[DFT-PBEsol] AlGaPd8Y2 (Cmmm, no. 65): N(E) within ~0.4 eV of EF = 0.373 states/eV per atom
[PBE+D3(BJ)] SnTiS4 (P-3m1, no. 164) (remark: without LO-TO splitting): maximum zone-center phonon frequency (no LO-TO splitting) = 372 cm-1
[PBE+D3(BJ)] Pt2Sn2S7Se (Cm, no. 8), uniaxially strained by +3% along [100]: volume = 21 A^3/atom
[DFT (LDA)] rocksalt InN (Fm-3m, no. 225): Voigt–Reuss–Hill shear modulus = 109.9 GPa, E_Hill = 276.2 GPa, elastic constant C11 = 306.6 GPa, elastic constant C12 = 130.9 GPa, elastic constant C44 = 127.6 GPa
[DFT-PBE] MnMoN (I-4m2, no. 119): volume = 11 A^3/atom
[DFT-PBE] Al2GaIn3N6 (P3m1, no. 156), +1.6% uniaxial deformation along [11-20], cell otherwise fixed: E_strain = 2.452 meV/atom, σ_uniaxial (tensile > 0) = 3.765 GPa
[DFT-HSE06] YScSi2O7 (C2, no. 5), keeping the ScInSi2O7 lattice: calculated band gap = 6.8 eV
[rev-vdW-DF2] GeMo3C3Sn (P3m1, no. 156): N(E) within ~0.2 eV of EF = 0.451 states/eV per atom
[DFT-PBEsol] Cu2Ag3Cl5 (C2/m, no. 12), -3% equibiaxial strain in (010) (remark: doubtful): direction-averaged in-plane stress σip (positive for tension) = -1.310 GPa
[LAK] Si2CGe (P3m1, no. 156): heat of formation = 0.4 eV per atom
[DFT-PBE] Bi2Mg2Ca (P-3m1, no. 164): calculated band gap = 0.6 eV
[DFT-PBEsol] rocksalt ZnO: volume = 10 A^3/atom [experimental value: ZnO (P63mc): volume 11.90 Å³/atom (293 K, diffraction)]
[DFT-r2SCAN] MgNi2Al2O7 (C2/c): highest spin magnetic moment among all atomic sites = 1.890 Bohr magnetons
[PET-OMat-S (machine-learned potential)] Ni3Pt3Sb2 (P-4m2, no. 115): bulk modulus = 171 GPa
[rSCAN] In2Pb2O5 (Ima2, no. 46): calculated Eg^dir = 1.622 eV
[PW91] In2Sc2YN5 (R-3m, no. 166) (remark: doubtful: the k-points may have missed a band edge, or a crossing of bands): calculated band gap = 1.3 eV
[DFT-PBE] β-CdP2: heat of formation = -0.2 eV per atom
[DFT-PBEsol] Ni2PtFe (Pmma, no. 51): aggregate compressional wave velocity VP = 5.353 km/s, transverse sound velocity vt of the polycrystalline aggregate = 2.817 km/s, Debye temperature from elastic constants = 409.9 K
[r2SCAN+SOC] Cd3SiS (P3m1, no. 156) (remark: doubtful: it includes the strain energy of another functional's geometry): heat of formation = 0.1 eV per atom
[revPBE+D3(BJ)] high tridymite (SiO2), [1-100], [11-20] shear strain component = +3% (remark: doubtful): harmonic average of the effective mass of holes over crystal directions = 1.440 m₀
[PET-MAD-S 1.6 (machine-learned potential)] Nb2Ti3N5 (Immm, no. 71), under biaxial strain of +2% in the (001) plane, other dimensions fixed: E_strain = 14.69 meV/atom, direction-averaged in-plane stress σip (positive for tension) = 11.08 GPa
[DFT-PBE] Cd3NiLu (Pm-3m, no. 221): heat of formation = -0.2 eV per atom
[r2SCAN+D3(BJ)] Ga2SeS (P6_3mc, no. 186), -1.5% equibiaxial strain in (0001): cell parameter a = 3.611 angstrom, cell length c = 15.91 angstrom, mass per unit volume = 4.632 g/cc, average nearest-neighbor distance = 2.376 angstrom, min. Ga–1NN distance = 2.337 angstrom, first-shell Ga bond distance (max.) = 2.429 angstrom
[DFT-HSE06] PtSe2, sheet: electron affinity = 4.2 eV